In experiments on bulk BiSbSe2Te (alloy, R-3m), the band gap is 0.26 eV (5 K, onset of infrared transmittance). GLLB-SC predicts that a sheet of BiSbSe2Te in R3m (3 layers) has a theoretical E_gap of 1.00 eV. PBEsol predicts that a neutral platinum vacancy (V_Pt) in vacancy-ordered double perovskite Cs2PtI6 (36-site supercell) has an average outward breathing displacement of the defect's nearest neighbours of 0.418 Å and a maximum atomic displacement in the host lattice of 0.418 Å. PBEsol gives Al4BAs5 in Imm2 a hole effective mass m_h* harmonically averaged over directions of 0.213 m_0. PBEsol gives the (11-20) surface plane of AuNiPdSn in P3m1 (slab thickness = 6.0 Å) (remark: doubtful: the cells may differ in a second way, such as a distortion that only some of them made, so their differences needn't come from the stated change) a surface energy per unit area of 1.12 J/m2.